[DFT-HSE06] LiNbO3-type O3SnZn: calculated smallest direct gap = 3.20 eV [measured: band gap = 3.4 eV]
[DFT-HSE06] corundum-type In2O3 (R-3c): calculated smallest direct gap = 2.74 eV [measured: In2O3 (cubic, Ia-3): band gap = 2.8 eV]
[DFT-HSE06] β-GaS (P63/mmc): calculated smallest direct gap = 2.86 eV [measured: smallest direct gap = 3.05 eV]
[DFT-HSE06] Ba4Cd3Li2P6 (Cmcm): calculated smallest direct gap = 1.13 eV
[DFT-HSE06] NaHg2ScO4 (C2/m): calculated smallest direct gap = 3.85 eV
[DFT-r2SCAN] B2BaC5 (C2): calculated smallest direct gap = 0.22 eV
[DFT-r2SCAN] BaI4 (P21): calculated smallest direct gap = 1.88 eV
[DFT-HSE06] BaH2O4 (Pccn): calculated smallest direct gap = 5.47 eV
[DFT-HSE06] AlLiS2 (P41212): calculated smallest direct gap = 4.99 eV
[DFT-HSE06] BaHf(BO3)2 (R-3): calculated smallest direct gap = 6.59 eV
[DFT-HSE06] AlO2Rb (Fd-3m): calculated smallest direct gap = 5.09 eV
[DFT-HSE06] BrHgI (Pmmn): calculated smallest direct gap = 1.95 eV [measured: BrHgI (alloy, Cmc21): band gap = 2.7 eV (approximate absorption edge from UV-vis diffuse reflectance)]